1. TiSi2O6 (C2): hybrid DFT (HSE06) theoretical lowest direct band-gap energy E<sub>dir</sub> 5.922 eV
2. SiO2 (Ima2): HSE06@PBE theoretical lowest direct band-gap energy E<sub>dir</sub> 7.713 eV [lab value: SiO2 (P42/mnm): optical gap = 8.75 eV (single crystal, 290 K, optical absorption threshold)]
3. rhombohedral ordered AlP<sub>0.5</sub>As<sub>0.5</sub> (R3m): GW (G₀W₀@LDA) theoretical band gap 1.94 eV
4. CsCl-type RbI (Pm-3m): GW (G₀W₀@PBEsol) theoretical band gap 5.30 eV [lab value: RbI (rocksalt, Fm-3m): band gap = 6.0 eV (80 K, direct, Γ15(3/2)-Γ1 interband threshold, optical absorption)]
5. tetragonal ZrSiO<sub>4</sub> (P-4m2): MACE-MPA-0 (machine-learned potential) volume per atom 10.6 A^3/atom [lab value: ZrSiO4 (I41/amd): volume = 10.91 Å³/atom (diffraction)]
6. BiTiO3 (R-3c): SevenNet-l3i5 (machine-learned potential) (remark: without LO-TO splitting) top zone-centre optical mode 567 1/cm
7. monoclinic ordered Sn<sub>0.5</sub>Ge<sub>0.5</sub>Se<sub>2</sub> (P2/m): LDA (VWN) theoretical band gap 0.00 eV
8. Tl3NbSe4 (I-43m): HSEsol theoretical band gap 2.83 eV